Calculated properties

In experiments on unstrained MgTe (P63mc), the volume is 33.00 Å³/atom (diffraction). LDA gives wurtzite MgTe (P63mc) (under biaxial strain of +2% in the (0001) plane) a mean atomic volume of 33 Å3/atom. PBE gives CsPbFBr2 (P4/mmm) a hole effective mass (harmonic mean over directions) of 0.233 m_0. LDA gives LiMoP2O8 (P21/c) (-1.5% uniaxial strain along [100]) a magnetic moment of 0.1 μ_B/atom. PBE+U gives LiCoZr2F11 (C2/m) a magnetic moment of 0.2 μ_B/atom. rev-vdW-DF2 gives WSn2S2Se4 (P3m1) a mean atomic volume of 23 Å3/atom. PBE predicts that In3PSb2 (P3m1) (on the lattice of In3AsSb2) has a N(E) within ~0.2 eV of EF of 0.055 states/eV per atom. r²SCAN predicts that CrNiFe4O8 (Imm2) has a largest local spin magnetic moment μ_spin of 4.070 μ_B. MACE-MPA-0 (machine-learned potential) gives La2AlRuS6 (P4/mmm) (remark: without LO-TO splitting) a highest Γ-point phonon frequency of 380 cm^-1. PBE predicts that Mn2FeCo3Ni6 (Pmm2) (under biaxial strain of +1.6% in the (001) plane) has a magnetic moment of 1.4 μ_B/atom. rigid-ion Morse (force field) predicts that BaSrZr2O6 (Amm2) (under biaxial strain of +4.5% in the (001) plane, other dimensions fixed) (remark: doubtful) has a total energy per atom referenced to zero strain of 67.75 meV/atom and an average of the two in-plane principal stresses (tension taken as positive) of 14.70 GPa. vdW-DF2 gives Li2CdZnF6 (R3) (under biaxial strain of -1.5% in the (11-20) plane) a mean atomic volume of 12 Å3/atom. SevenNet-0 (machine-learned potential) gives Pd3Ni3GeSi2 (P-6) (under biaxial strain of -2% in the (0001) plane) a mean atomic volume of 13 Å3/atom.